[SevenNet-l3i5 (machine-learned potential)] PbZrO₄ (I4̄m2, #119): cell volume per atom = 16 Å^3/atom
[DFT-PBEsol] AlBAs₂ (P4̄m2, #115): cell volume per atom = 18 Å^3/atom
[DFT-r2SCAN] IrV (I4₁/amd, #141): cell volume per atom = 14 Å^3/atom [expt.: IrV (P4/mmm): volume 13.79 Å³/atom (diffraction)]
[LDA+U] Cu3AlGa2S6 (C2/m): cell volume per atom = 18 Å^3/atom
[WC] InBNP (R3m), at 10 GPa: cell volume per atom = 13 Å^3/atom
[DFT-PBEsol] WSr₂O₅ (C2/c, #15), +2.4% (001) biaxial strain: cell volume per atom = 15 Å^3/atom
[r²SCAN+SOC] Al₆VTi (P4/mmm, #123): cell volume per atom = 15 Å^3/atom
[Stillinger-Weber (force field)] Zn₃Cd₂S₂Te₃ (R3m, #160), +2.4% (0001) biaxial strain: cell volume per atom = 28 Å^3/atom
[DFT-r2SCAN] Cu₃Ti (P4/mmm, #123): cell volume per atom = 13 Å^3/atom
[BEEF-vdW] BeC2 (P42/mnm): cell volume per atom = 10 Å^3/atom
[r²SCAN+D3(BJ)] InAlGa2TeSe3 (Cm), +1.6% biaxial strain in the (100) plane: cell volume per atom = 28 Å^3/atom
[MACE-MPA-0 (machine-learned potential)] antiperovskite InEr₃C (remark: not the ground state): cell volume per atom = 23 Å^3/atom
[SevenNet-0 (machine-learned potential)] LaMnCo2 (R-3m): cell volume per atom = 18 Å^3/atom
[r²SCAN+SOC] CuGeAsTe (R3m, #160): cell volume per atom = 25 Å^3/atom
[DFT-r2SCAN] scheelite-type MoBaO₄ (I4₁/a, #88), +2.4% uniaxial strain parallel to [100]: cell volume per atom = 17 Å^3/atom [expt.: unstrained MoBaO4 (I41/a): volume 16.67 Å³/atom (298 K, diffraction)]
[r²SCAN+D3(BJ)-ATM] MgTlAlSeTe3 (P1): cell volume per atom = 32 Å^3/atom